DFT results

AuLi2Sb (F-43m) by DFT-r2SCAN → volume 17.5 Å³/atom; vs measured: volume 16.71 Å³/atom (diffraction)
MnGe (P213) by SCAN → calculated band gap 0.00 eV; vs measured: band gap 0 eV (a metal, no gap)
NbCrO4 (Cmmm), +1.5% uniaxial strain parallel to [010] by revPBE → calculated band gap 0.00 eV; vs measured: unstrained NbCrO4 (alloy, P42/mnm): band gap 2.39 eV (UV-vis diffuse reflectance)
Pb3Ti2SnO9 (Pm), +1.6% uniaxial strain along [010], other dimensions held by DFT-PBE (remark: doubtful) → hole mass (harmonic mean over directions) 0.714 m_e
ordered Ge0.875Sn0.125 (P3m1) by DFT-PBEsol → volume 24.3 Å³/atom
LiCrS2 (P-3m1) by DFT-PBEsol (remark: not the ground state) → volume 15.2 Å³/atom; vs measured: volume 15.57 Å³/atom (diffraction)
Li3N (P6/mmm), +0.5% biaxial strain in the (0001) plane by DFT-PBEsol → strain normal to the (0001) plane -0.048 %
BC2As (Pmm2), -1% (100) biaxial strain by DFT-PBEsol → longest distance from B to its first shell of neighbours 1.668 Å, strain normal to the (100) plane 0.310 %
Ti2AlN3 (C2/m) by DFT-PBE → energy of formation -1.44 eV/atom
HfZr4N5 (I4/m), -0.5% uniaxial strain along [001] by DFT (LDA) → volume 11.5 Å³/atom
CuNaO2 (P4/mmm) by SevenNet-l3i5 (machine-learned potential) → volume 11.6 Å³/atom; vs measured: CuNaO2 (C2/m): volume 11.45 Å³/atom (diffraction)
α-Sn by AM05 (remark: without LO-TO splitting) → top optical phonon 181 cm-1; vs measured: Sn (diamond cubic (alpha-Sn), Fd-3m): highest zone-centre phonon 198 cm⁻¹ (film, 300 K, Raman spectroscopy)
Al4C2Sn (R3m) by vdW-DF-cx → energy of formation 0.09 eV/atom
Cu2InAlO4 (P2/m) by DFT-PBEsol → volume 11.7 Å³/atom
wurtzite ZnS (P63mc) by DFT-PBE → elastic constant C33 133.4 GPa, elastic constant C44 27.53 GPa, Poisson's ratio (Hill average) 0.296, longitudinal speed of sound in a polycrystal 5.293 km/s, transverse speed of sound in a polycrystal 2.847 km/s, elastic Debye temperature 347.3 K; vs measured: C33 140 GPa (single crystal, ultrasonic), C44 28.6 GPa, Poisson's ratio 0.31 (single crystal); ZnS (F-43m): transverse speed of sound 2.776 km/s (295 K, Voigt-Reuss-Hill average of measured elastic constants); ZnS (phase not stated): Debye temperature 315 K (calorimetric, low-temperature limit); ZnS (sphalerite, F-43m): longitudinal speed of sound 5.38 km/s
ordered ZrS0.5Se1.5 (P-3m1), P-3m1 atomic arrangement with 12% mixed pairs by GFN1-xTB (tight binding) (remark: doubtful: it relaxed to a cell whose proportions differ from the given one's by over 8%) → calculated band gap 0.07 eV
CuAu-I ordered In0.5Ga0.5As (P-4m2), +0.75% (001) biaxial strain by DFT-PBEsol → energy relative to the unstrained cell 0.747 meV/atom, mean in-plane stress, positive in tension 0.649 GPa
HfNbSnO6 (Imm2) by DFT-r2SCAN → volume 10.7 Å³/atom
Al3InP4 (Amm2), +2.25% uniaxial strain along [100], other dimensions held by PET-OMat-S (machine-learned potential) → energy relative to the unstrained cell 4.671 meV/atom, uniaxial stress, positive in tension 2.946 GPa
Cd2AsCl (P3m1) by r2SCAN+D3(BJ) → calculated band gap 0.00 eV
monoclinic HfO2 (P21/c) by DFT-r2SCAN → hole mass (harmonic mean over directions) 2.518 m_e
Al2Ga3N2As3 (R3m) by MACE-MPA-0 (machine-learned potential) → energy of formation -0.26 eV/atom
ordered LiCl0.75Br0.25 (Cmmm), -3% uniaxial strain parallel to [100] by PET-OMAD-S (machine-learned potential) → energy relative to the unstrained cell 2.865 meV/atom, uniaxial stress, positive in tension -1.866 GPa
AlYO3 (I4/mcm) by vdW-DF-cx (remark: doubtful: it includes the strain energy of another functional's geometry) → energy of formation -3.68 eV/atom; vs measured: AlYO3 (perovskite, Pnma): formation enthalpy -1813.4 kJ/mol (298 K)